Simulation summary

[r²SCAN+rVV10] MgTe [F-43m]: volume = 33.4 Å3/atom; vs expt.: MgTe (P63mc): volume 33.00 Å³/atom (diffraction)
[PET-OMat-S (machine-learned potential)] Ca2Mg3Pd [R-3m, no. 166]: bulk modulus B = 41 GPa
[LDA] Al8C3N4 [R-3m, no. 166], point defect Cu(Al) (next to 1 C and 3 N), substitution level 1/24 (remark: doubtful: it includes the strain energy of another functional's geometry): substitution energy = 4.93 eV
[r2SCAN] Al4Ir5Ta [P4/mmm, no. 123], point defect Ti(Ta), substitution level 1/4 (remark: doubtful): density of states within about 0.4 eV of the Fermi energy = 0.211 states/eV per atom
[r²SCAN+D3(BJ)-ATM] Ba2Pt3ZnSi4 [P-4m2]: density of states within about 0.4 eV of the Fermi energy = 0.440 states/eV per atom
[LDA] Cd3HgZn2Te6 [Pm], P substituting for Te (next to 1 Cd and 3 Zn), 1 in 12 (remark: doubtful: it includes the strain energy of another functional's geometry): substitution energy = 1.13 eV
[HSE06] ZrNi3Zn2 [P-3m1], (10-10) surface, 3.6 Å film: calculated energy gap = 0.00 eV
[SevenNet-0 (machine-learned potential)] Co6Fe2NiY3 [C2/m, no. 12], point defect V(Y)^{0} (16-fold site), 36 atoms per supercell, pure elements as reference: formation energy E_f = 1.97 eV
[r2SCAN] GaGe3Te4Y8 [R-3m, no. 166], point defect V(Y)^{0} (next to 3 Ge and 3 Te), calculated in a cell of 32 atoms: mean radial shift ⟨Δr⟩ of the defect's first neighbours (negative if inward) = -0.006 Å, largest displacement of a host atom = 0.102 Å
[SevenNet-0 (machine-learned potential)] Ba4InO [I41/a, no. 88] (remark: without LO-TO splitting): highest optical phonon frequency at Γ = 196 cm-1
[MACE-MPA-0 (machine-learned potential)] Al4PAsSb2 [Cm]: Debye temperature derived from elastic moduli = 323.2 K
[HSE06] (001)-oriented CoMn3Si surface [P213, no. 198], 6.0 Å slab: calculated energy gap = 0.00 eV